Computed values

| formula | space group | case | theory | remark | result | experiment |
|---|---|---|---|---|---|---|
| tetragonal Zn3Cd2S4Se | No. 119 | - | PBEsol | - | calculated band gap 1.2 eV | - |
| Au2AlBSe4 | I-4 | - | LDA | doubtful: the gap is so narrow that the bands may be inverted | hole mass (harmonic mean over directions) 0.125 m_e | - |
| Li2TeIBr5 | Cm | - | HSE06+D3 | - | calculated smallest direct gap 2.830 eV | - |
| CaAg2Se2 | P-3m1 | - | vdW-DF2 | - | calculated band gap 0.4 eV | - |
| monoclinic InTlSr2Cl2Br4 | No. 6 | - | vdW-DF3-opt1 | - | formation energy -1.9 eV per atom | - |
| rhombohedral InHf2N | No. 160 | - | MACE-MPA-0 (machine-learned potential) | without LO-TO splitting | highest zone-center phonon 366 cm⁻¹ | - |
| monoclinic AgZnPd4Pt4 | No. 12 | - | r2SCAN | - | volume 15 Å³ per atom | - |
| Ga5Al2P3Sb4 | R3m | - | MS0 | doubtful: it includes the strain energy of another functional's geometry | formation energy -0.3 eV per atom | - |
| monoclinic YLa3O8 | No. 8 | - | SOGGA11-X | - | calculated band gap 7.6 eV | - |
| YCuSSe | Cmm2 | - | HSE06 | - | calculated band gap 2.0 eV | - |
| cubic Na2KP | No. 225 | - | r2SCAN | without LO-TO splitting | highest zone-center phonon 173 cm⁻¹ | - |
| Ba2AgAuO4 | C2/m | on the lattice of Sr2AgAuO4 | CAM-B3LYP | - | calculated band gap 5.8 eV | - |
| Na2LaBiTeS3 | Pm | -0.5% uniaxial strain along [001] | r2SCAN | - | volume 27 Å³ per atom | - |
| tetragonal In3CuSb2S2 | No. 115 | - | HSE06 | doubtful | calculated smallest direct gap 0.222 eV | - |
| trigonal Au2Pt3 | No. 164 | (11-20)-plane biaxial strain: +1% | EAM (force field) | without LO-TO splitting | highest zone-center phonon 146 cm⁻¹ | - |
| trigonal B3P2Sb | No. 156 | - | HSE06 | - | volume 14 Å³ per atom | - |
| W3TiV2C6 | P3m1 | - | r2SCAN | - | volume 10 Å³ per atom | - |
| W3Rh2Pt | P4/mmm | - | LDA | - | density of states within about 0.2 eV of the Fermi level 0.526 states/eV per atom | - |
| beta-SrCN2 | R-3m | at 2 GPa | PET-OMat-S (machine-learned potential) | - | mean lattice thermal conductivity at 300 K 8.253 W/(m K); lattice thermal conductivity across the c axis at 300 K 8.394 W/(m K); lattice thermal conductivity along the c axis at 300 K 7.969 W/(m K); mean lattice thermal conductivity at 300 K with a single isotope of each element 8.283 W/(m K) | - |
| Sc2InS | R3m | - | r2SCAN | - | phonon-limited resistivity at 300 K 33 μΩ cm | - |
| monoclinic HfPbK2Te4 | No. 10 | at 2 gigapascals | BEEF-vdW | - | volume 34 Å³ per atom | - |
| orthorhombic Be4Ra2As3P | No. 38 | - | HSE06 | - | mean distance from As to its 4 nearest neighbours 2.342 Å | - |
| tetragonal RhPdY2 | No. 123 | - | rev-vdW-DF2 | - | lowest optical phonon at the zone centre (negative if imaginary) 87.57 cm⁻¹ | - |
| hexagonal La2O3 | P-3m1 | -0.75% uniaxial strain along [1-100] | r²SCAN0 | - | volume 16 Å³ per atom | unstrained La2O3 (Ia-3): volume 18.62 Å³/atom (diffraction) |
| wurtzite AlSb | P63mc | -2.25% biaxial strain in the (0001) plane | r2SCAN | - | volume 29 Å³ per atom | unstrained AlSb (F-43m): volume 28.86 Å³/atom (diffraction) |
| tetragonal LiKO | No. 139 | - | HSE06 | - | volume 20 Å³ per atom | - |
| hexagonal SnZnCa | No. 186 | - | HSE06 | without LO-TO splitting | highest zone-center phonon 223 cm⁻¹ | - |
| TlCdRhCl6 | P312 | - | rMS-RPBEl | - | formation energy -0.8 eV per atom | - |
| InAg | P63/mmc | - | optB88-vdW | - | density of states within about 0.2 eV of the Fermi level 0.452 states/eV per atom; mean Fermi velocity 10.19 10⁵ m/s | - |
| orthorhombic Ca3GeF2 | No. 63 | - | LDA | - | formation energy -2.3 eV per atom | - |
| monoclinic CaK2IBr3 | No. 8 | uniaxial [010] strain of +3% | MACE-MPA-0 (machine-learned potential) | - | volume 37 Å³ per atom | - |
| tetragonal RuVHf2 | No. 123 | - | SevenNet-l3i5 (machine-learned potential) | not the ground state | formation energy -0.5 eV per atom | - |